Calculated properties

nickel titanium (P4/nmm)
functional: PBEsol
volume: 13.1 Å³/atom
observed: TiNi (P21/m): volume = 13.70 Å³/atom (diffraction)

W3GeSi5 (Cm), -3% biaxial strain in the (010) plane
functional: PBEsol
a-axis lattice constant: 11.69 Å
lattice parameter b: 4.606 Å
cell length c: 4.413 Å
volumetric mass density: 10.88 g/cm³
mean NN distance: 2.528 Å
min. Ge–1NN distance: 2.556 Å

cubic rubidium cadmium trifluoride, shear strain of +2.25% between the [001] and [110] directions
functional: GW (G₀W₀@PBE)
calculated Eg (direct): 7.741 eV

Rb4Cu3FeF12 (Amm2)
functional: r2SCAN
magnetic moment per atom: 0.20 μ_B/atom

Cs2FeF4 (I4/mmm)
functional: r2SCAN
largest on-site spin moment: 3.680 μB

Zr5Ge3 (P6_3/mcm), +2% uniaxial deformation along [0001]
functional: PBEsol
volume: 19.6 Å³/atom

elemental mercury (I4/mmm)
functional: r2SCAN
remark: doubtful: it includes the strain energy of another functional's geometry
energy per atom referenced to the P6/mmm structure: -2.55 meV per atom

PtIr2NiSi4 (Pm)
functional: PBEsol
remark: doubtful: it includes the strain energy of another functional's geometry
formation energy: -0.71 eV per atom

GdOsB4 (Pbam)
functional: PBE+U
largest on-site spin moment: 6.860 μB

Al4P3As (Amm2), biaxially strained by +2% in the (001) plane, cell otherwise fixed
functional: HSE06@PBE
calculated Eg (direct): 2.152 eV

BaTiO2S (Pm), -1.6% uniaxial deformation along [010]
functional: LDA
calculated bandgap: 1.52 eV

Ge2InGaTe5 (P3m1)
functional: revPBE
DOS near EF (about ±0.2 eV): 0.335 states/eV per atom

Li2BiGaO4 (P-3m1)
functional: MACE-MPA-0 (machine-learned potential)
formation energy: -1.54 eV per atom

SrSnF2I2, sheet, on the lattice of CaSnF2I2
functional: HSE06
calculated bandgap: 3.10 eV

In2AlN3 (R3)
functional: HSE03
calculated Eg (direct): 1.394 eV

PdNi3Ag2Sn2 (Pm), +0.75% (010) biaxial strain
functional: PBE
volume: 15.7 Å³/atom

lanthanum copper oxysulfide (P4/nmm), +3% strain along the [110] axis, no transverse cell relaxation
functional: PBEsol
mean NN distance: 2.376 Å
min. S–1NN distance: 2.397 Å
longest S bond length in the first coordination shell: 2.397 Å

Hf (Ibam)
functional: LDA+SOC
DOS near EF (about ±0.2 eV): 0.973 states/eV per atom

Li6O2ClBr (P4/mmm), -2% (001) biaxial strain
functional: LDA
lowest optical phonon frequency at Γ (imaginary shown as negative): 123.3 1/cm

GaAl3PSb2As (Pm)
functional: PBEsol
calculated bandgap: 0.75 eV

osmium diantimonide (Pnnm)
functional: PBEsol
volume: 21.3 Å³/atom
observed: volume = 20.95 Å³/atom (diffraction)

Eu2InGaO5 (Ima2)
functional: PBE+U
largest on-site spin moment: 6.730 μB

sodium manganese(III) oxide (P-1), -2.4% (001) biaxial strain
functional: PBEsol
remark: doubtful
strain-induced change in total energy: 10.02 meV per atom

InAlN2 (Cm), -0.8% (001) biaxial strain
functional: PBEsol
remark: without LO-TO splitting
maximum zone-center phonon frequency (no LO-TO splitting): 759 1/cm